Simulation summary

Rb3(NO2)I2 (P1) / r2SCAN+rVV10 / density 3.36 g/cm³ / cohesive energy 3.34 eV/atom
Y3V2N6 (I4/mmm) / GGA-PBEsol / density 5.72 g/cm³ / states at Fermi level 0.22 per eV per atom
NaBiTi2O6 (R32) / HSE06 / magnetic moment 0.00 μB/atom
TlSCN (No. 57) / r²SCAN / electronic permittivity 4.43 / lowest optical vibration at Γ 24 cm⁻¹ / highest vibration at Γ, with the longitudinal shift 2081 cm⁻¹
LaAcCrS4 (No. 107) / r2SCAN+rVV10 / formation energy -2.03 eV/atom
Sr2Cu2Ga (No. 166) / r²SCAN / volume 28.0 Å³/atom
SrZn4Al (No. 65), compare: mixture / PBE against the same mixture / energy in PBE above the mixture of its competing phases 17 meV per atom
Ho5Mg3P5S2 (P3m1) / r²SCAN / formation energy -1.63 eV/atom
RbTaO2(OH)2 (No. 157) / PBE0 / formation energy -2.07 eV/atom
LuAgCd2Te4 (No. 121) / r2SCAN+rVV10 / density 6.02 g/cm³ / energy above competing phases 120 meV/atom / cohesive energy 3.17 eV/atom
Sc2GeS (No. 141) / r²SCAN / volume 19.5 Å³/atom
MgS3 (No. 43) / r²SCAN / hydrostatic piezoelectric coefficient 0.9 pC/N / least principal strain coefficient in a field along the polar axis -1.5 pC/N / largest piezoelectric shear coefficient 4.6 pC/N / largest coupling of a shear thickness vibration 0.4 %
Zr6ReSb2 (No. 189) / r²SCAN / volume 22.0 Å³/atom
ScTeI (No. 59) / r2SCAN, averaged at 300 K / mean hole mass 0.40 mₑ
D024 TiPd3 (P63/mmc) / PBEsol, at 300 K with vibrations / volume at 300 K with vibrations by PBEsol 14.61 Å³ per atom [measured: TiPd3 (Pm-3m): volume = 13.94 Å³/atom (diffraction)]
Cu4PS (No. 166) / r²SCAN / volume 13.9 Å³/atom
ZrPtP (No. 187) / GGA-PBE / density 10.25 g/cm³ / energy above competing phases 67 meV/atom / cohesive energy 6.19 eV/atom / states at Fermi level 0.60 per eV per atom
SrIn3Ge (No. 107), compare: mixture / RPBE / volume in RPBE 30.01 Å³ per atom / formation energy in RPBE -0.217 eV per atom
AuI (No. 141) / r2SCAN+D4 / volume 35.2 Å³/atom [measured: AuI (P42/ncm): volume = 32.48 Å³/atom (diffraction)]
TiGeO4 (No. 63) / r²SCAN / density 4.40 g/cm³ / energy above competing phases 137 meV/atom / cohesive energy 5.76 eV/atom
ThBeB (No. 187) / GGA-PBE / magnetic moment 0.00 μB/atom
Lu2PBr2 (No. 164) / r2SCAN+rVV10 / density 7.14 g/cm³ / energy above competing phases -94 meV/atom / cohesive energy 5.06 eV/atom / states at Fermi level 0.22 per eV per atom
Li3Pd2 (No. 166) / r²SCAN / resistivity at 300 K 9.2 μΩ cm
ZrTi2Sb (No. 131) / r²SCAN / largest atomic moment 0.78 μB / magnetisation 0.00 T / size of the spin polarisation at Fermi level 0.0 % / lead of parallel spins over the best other order -10 meV per magnetic atom
NaInS2 (No. 166), temperature: 300 / Boltzmann equation in r2SCAN / mean lattice thermal conductivity at 300 K by the Boltzmann equation in r2SCAN 2.87 W/(m K) / lattice thermal conductivity in r2SCAN at 300 K in the worst direction 1.89 W/(m K) / ratio of the lattice thermal conductivity in r2SCAN at 300 K in the best direction to that in the worst 1.8 / mean width of the phonons, as a share of their frequency, in r2SCAN at 300 K 3.7 % / share of the lattice thermal conductivity that is tunnelling between modes at 300 K by the Boltzmann equation in r2SCAN 6 %
Pd2Ga3 (No. 164) / r²SCAN / resistivity at 300 K of a square wire 8 nm wide in r2SCAN 28.8 μΩ cm
YPtAl (No. 62) / r2SCAN, from the optical spectrum / plasma energy of the free electrons 3.57 eV
Na2BaOsH6 (No. 216) / G0W0 from r2SCAN / least direct gap by G0W0 from r2SCAN 3.57 eV / excess of the least direct gap over the band gap by G0W0 from r2SCAN 0.02 eV
NaAuSe (No. 67) / HSE06, on the structure from r2SCAN+rVV10 / electronic permittivity in HSE06 5.08
merwinite (Ca3MgSi2O8) / r2SCAN, quasi-harmonic to first order / mean linear thermal expansion at 300 K by r2SCAN 10.4 10⁻⁶/K / mean linear thermal expansion from 300 to 1000 K by r2SCAN 11.9 10⁻⁶/K / mean Grüneisen parameter at 300 K by r2SCAN 1.31 / thermal pressure coefficient at 300 K by r2SCAN 3.31 MPa/K [measured: linear thermal expansion coefficient = 13.4 10⁻⁶/K (merwinite, 273 to 1473 K)]
SrNiPt2Al2 (No. 65), pair: Ni Pt / PET-OMATPES, in a cluster expansion on structures that the potential relaxed and DFT didn't / disordering temperature by a learned potential's cluster expansion 517 K / temperature of full disorder by a learned potential's cluster expansion 527 K / share of antisites at 1000 K by a learned potential's cluster expansion 66.7 % / ordering energy by a learned potential's cluster expansion 20 meV per atom
SbBO3 (No. 161) / r²SCAN / formation energy -1.92 eV/atom